First-principles data

r²SCAN run on HfTiV (space group Imma) finished: largest site-resolved magnetic moment = 1.40 μ_B, saturation magnetization = 0.55 T, magnitude of the spin polarisation P at the Fermi energy = 63 %, energy advantage of parallel spin alignment over the best alternative arrangement = 11 meV per magnetic atom
r²SCAN run on monoclinic Gd2Y3P4 (gadolinium yttrium phosphide) (space group No. 12) finished: largest site-resolved magnetic moment = 7.09 μ_B, energy advantage of parallel spin alignment over the best alternative arrangement = -37 meV per magnetic atom
GGA-PBE run on Heusler Co2VGa finished: largest site-resolved magnetic moment = 0.95 μ_B, saturation magnetization = 0.49 T, magnitude of the spin polarisation P at the Fermi energy = 99 %, energy advantage of parallel spin alignment over the best alternative arrangement = 76 meV per magnetic atom [expt.: saturation moment per atom = 0.49 μB]
r²SCAN run on tetragonal MnFePt2 intermetallic (space group No. 139) finished: largest site-resolved magnetic moment = 3.97 μ_B, saturation magnetization = 0.11 T, magnitude of the spin polarisation P at the Fermi energy = 28 %, energy advantage of parallel spin alignment over the best alternative arrangement = -138 meV per magnetic atom
r²SCAN run on rhombohedral Ni3InGaSe2 (nickel indium gallium selenide) (space group No. 166) (remark: the magnetic order is undecided) finished: largest site-resolved magnetic moment = 0.11 μ_B, saturation magnetization = 0.03 T, magnitude of the spin polarisation P at the Fermi energy = 20 %, energy advantage of parallel spin alignment over the best alternative arrangement = 1 meV per magnetic atom
r²SCAN run on monoclinic KLaNbMoO6 (space group No. 12) finished: largest site-resolved magnetic moment = 1.39 μ_B, saturation magnetization = 0.00 T, energy advantage of parallel spin alignment over the best alternative arrangement = -119 meV per magnetic atom
r²SCAN run on monoclinic Y2MnFe3S6 (yttrium manganese iron sulfide) (space group No. 12) finished: largest site-resolved magnetic moment = 4.29 μ_B, saturation magnetization = 0.00 T, energy advantage of parallel spin alignment over the best alternative arrangement = -22 meV per magnetic atom
r2SCAN+rVV10 run on rhombohedral CoMnS2 (cobalt manganese sulfide) (space group No. 160) finished: largest site-resolved magnetic moment = 3.78 μ_B, saturation magnetization = 0.00 T
r2SCAN+U run on orthorhombic Cr2MoO5(OH) (space group No. 31) finished: largest site-resolved magnetic moment = 2.44 μ_B, saturation magnetization = 0.84 T, energy advantage of parallel spin alignment over the best alternative arrangement = 19 meV per magnetic atom
r2SCAN+U run on monoclinic V4O5 (vanadium oxide) (space group No. 12) finished: largest site-resolved magnetic moment = 1.78 μ_B, saturation magnetization = 0.00 T, energy advantage of parallel spin alignment over the best alternative arrangement = -255 meV per magnetic atom
r²SCAN run on hexagonal CsTiBr3 (cesium titanium bromide) (space group No. 194) finished: largest site-resolved magnetic moment = 1.48 μ_B, saturation magnetization = 0.00 T, energy advantage of parallel spin alignment over the best alternative arrangement = -129 meV per magnetic atom
r2SCAN+U run on cubic K2AlCrF6 (potassium aluminum chromium fluoride) (space group No. 225) finished: largest site-resolved magnetic moment = 4.04 μ_B, saturation magnetization = 0.41 T, energy advantage of parallel spin alignment over the best alternative arrangement = 0.0 meV per magnetic atom
r²SCAN run on Na3Ni2(SO4)2F3 (space group Fmm2) finished: largest site-resolved magnetic moment = 1.67 μ_B, saturation magnetization = 0.00 T, energy advantage of parallel spin alignment over the best alternative arrangement = -34 meV per magnetic atom
r2SCAN+rVV10 run on TcBr4 (space group P2/c) finished: largest site-resolved magnetic moment = 1.98 μ_B, saturation magnetization = 0.00 T, energy advantage of parallel spin alignment over the best alternative arrangement = -22 meV per magnetic atom
r2SCAN+rVV10 run on MgMnTe2 (space group P-4m2) finished: largest site-resolved magnetic moment = 4.36 μ_B, saturation magnetization = 0.00 T, energy advantage of parallel spin alignment over the best alternative arrangement = -59 meV per magnetic atom
r2SCAN+U run on monoclinic La2FeGaO6 (lanthanum iron gallium oxide) (space group No. 14) finished: largest site-resolved magnetic moment = 3.99 μ_B, saturation magnetization = 0.00 T, energy advantage of parallel spin alignment over the best alternative arrangement = -21 meV per magnetic atom
r²SCAN run on hexagonal U2FeP2 (uranium iron phosphide) (space group No. 194) (remark: the magnetic order is undecided) finished: largest site-resolved magnetic moment = 2.09 μ_B, saturation magnetization = 0.00 T, magnitude of the spin polarisation P at the Fermi energy = 0.0 %
r²SCAN run on Na7Co2O8 (space group Pm) (remark: the magnetic order is undecided) finished: largest site-resolved magnetic moment = 2.70 μ_B, saturation magnetization = 0.46 T, magnitude of the spin polarisation P at the Fermi energy = 100 %, energy advantage of parallel spin alignment over the best alternative arrangement = 4 meV per magnetic atom
r²SCAN run on Hf6Co8Be15 (space group Fm-3m) (remark: the magnetic order is undecided) finished: largest site-resolved magnetic moment = 0.81 μ_B, saturation magnetization = 0.00 T, magnitude of the spin polarisation P at the Fermi energy = 0.0 %, energy advantage of parallel spin alignment over the best alternative arrangement = -3 meV per magnetic atom
r2SCAN+rVV10 run on Sr2CrSbO6 (space group C2/m) finished: largest site-resolved magnetic moment = 2.39 μ_B, saturation magnetization = 0.00 T, energy advantage of parallel spin alignment over the best alternative arrangement = -1 meV per magnetic atom [expt.: Sr2CrSbO6 (P-1): ordered moment = 2.368 μB (for Cr, 2 K, neutron powder diffraction)]
GGA-PBE run on tetragonal UPS (space group No. 107) finished: largest site-resolved magnetic moment = 1.93 μ_B, saturation magnetization = 0.46 T, magnitude of the spin polarisation P at the Fermi energy = 78 %, energy advantage of parallel spin alignment over the best alternative arrangement = 1 meV per magnetic atom [expt.: UPS (P4/nmm): saturation moment per atom = 0.3433 μB (single crystal, 20 K, vibrating-sample magnetometry); UPS (ZrSiS type, P4/nmm): ordered moment = 1.6 μB (for U)]
r2SCAN+rVV10 run on CsRbNi2I6 (space group P63/mmc) finished: largest site-resolved magnetic moment = 1.35 μ_B, saturation magnetization = 0.00 T, energy advantage of parallel spin alignment over the best alternative arrangement = -144 meV per magnetic atom
r2SCAN+U run on post-spinel NaV2O4 finished: largest site-resolved magnetic moment = 1.46 μ_B, saturation magnetization = 0.49 T, energy advantage of parallel spin alignment over the best alternative arrangement = 15 meV per magnetic atom
GGA-PBE run on orthorhombic EuAu2 intermetallic (space group No. 74) finished: largest site-resolved magnetic moment = 6.77 μ_B, saturation magnetization = 1.13 T, magnitude of the spin polarisation P at the Fermi energy = 45 %, energy advantage of parallel spin alignment over the best alternative arrangement = 3 meV per magnetic atom
r²SCAN run on orthorhombic Ti3Ge (titanium germanide) (space group No. 63) (remark: the magnetic order is undecided) finished: largest site-resolved magnetic moment = 0.31 μ_B, saturation magnetization = 0.00 T, magnitude of the spin polarisation P at the Fermi energy = 0.0 %, energy advantage of parallel spin alignment over the best alternative arrangement = -1 meV per magnetic atom
r2SCAN+U run on triclinic MnHAsO3 (space group No. 2) finished: largest site-resolved magnetic moment = 3.99 μ_B, saturation magnetization = 0.00 T, energy advantage of parallel spin alignment over the best alternative arrangement = -8 meV per magnetic atom
r2SCAN+U run on GdCdAlTiO6 (space group P21) finished: largest site-resolved magnetic moment = 6.86 μ_B, saturation magnetization = 0.00 T, energy advantage of parallel spin alignment over the best alternative arrangement = -1 meV per magnetic atom
r²SCAN run on Heusler Co2MnSi (space group No. 225) finished: largest site-resolved magnetic moment = 3.08 μ_B, saturation magnetization = 1.34 T, magnitude of the spin polarisation P at the Fermi energy = 100 %, energy advantage of parallel spin alignment over the best alternative arrangement = 182 meV per magnetic atom [expt.: ordered moment = 3.6 μB (L21, for Mn), saturation magnetisation = 1.27 T (full Heusler)]
r2SCAN+U run on NiV2O6 (space group P-1) finished: largest site-resolved magnetic moment = 1.67 μ_B, saturation magnetization = 0.00 T, energy advantage of parallel spin alignment over the best alternative arrangement = -1 meV per magnetic atom
r2SCAN+rVV10 run on tetragonal HgFe2Se4 (mercury iron selenide) (space group No. 121) (remark: the magnetic order is undecided) finished: largest site-resolved magnetic moment = 3.44 μ_B, saturation magnetization = 0.00 T
r2SCAN+U run on monoclinic CoMnF4 (cobalt manganese fluoride) (space group No. 8) finished: largest site-resolved magnetic moment = 4.25 μ_B, saturation magnetization = 0.00 T, energy advantage of parallel spin alignment over the best alternative arrangement = -12.2 meV per magnetic atom
GGA-PBE run on orthorhombic CrTiOBr7 (space group No. 42) finished: largest site-resolved magnetic moment = 1.76 μ_B, saturation magnetization = 0.02 T, energy advantage of parallel spin alignment over the best alternative arrangement = 0.0 meV per magnetic atom